ScGa$_{2}$AlN$_{4}$ (scandium gallium aluminum nitride) in #6, under 4 GPa | PBEsol | volume 11.6 Å³/atom
Ca$_{2}$HfMoO$_{6}$ (calcium hafnium molybdenum oxide) in #225 | PBEsol | volume 12.7 Å³/atom
beta-GaN, -1.6% uniaxial strain parallel to [110] | Stillinger-Weber (force field) | volume 11.4 Å³/atom; vs measured: unstrained GaN (P63mc): volume = 11.52 Å³/atom (diffraction)
Zr3Si2GeN8 in Cm, at 10 GPa | PET-OMAD-S (machine-learned potential) | volume 10.4 Å³/atom
Al$_{5}$GaN$_{5}$As in #1, (001) plane strained biaxially by -2.4% | PBEsol | volume 11.8 Å³/atom
Sr$_{2}$Pt$_{4}$SnGeSi$_{2}$ in #115, under 8 GPa | PET-MAD-S 1.6 (machine-learned potential) | volume 18.6 Å³/atom
MgSc$_{2}$SnO$_{6}$ (magnesium scandium tin oxide) in #187 | SG4 | volume 11.9 Å³/atom
Cu$_{2}$HgGeSe$_{2}$Te$_{2}$ in #5 | PET-MAD-S 1.6 (machine-learned potential) | volume 26.0 Å³/atom
Ga4TaNb3O16 in C2, -2.4% uniaxial strain along [001] | HSE06 | volume 10.4 Å³/atom
Ba$_{2}$TlPCl$_{2}$ in #187, (0001) plane strained biaxially by +3% | MACE-MPA-0 (machine-learned potential) | volume 37.7 Å³/atom
BaGaGeF in P4/nmm | r2SCAN | volume 22.1 Å³/atom
Ca-Au-In-Sn compound CaAu$_{4}$In$_{2}$Sn in #166 | HSE06 | volume 21.6 Å³/atom
Fe$_{4}$Co$_{4}$SiGe$_{3}$ in #8 | PBEsol | volume 11.2 Å³/atom
Cd-Cu-In compound CdCu$_{6}$In in #187 | r2SCAN | volume 13.7 Å³/atom
FeN$_{3}$O$_{3}$Br in #186 | HSE06+D3 | volume 18.4 Å³/atom
L12 TiPd$_{3}$ in #221, (111) plane strained biaxially by +2.4% | r2SCAN | volume 15.2 Å³/atom; vs measured: unstrained TiPd3 (Pm-3m): volume = 13.94 Å³/atom (diffraction)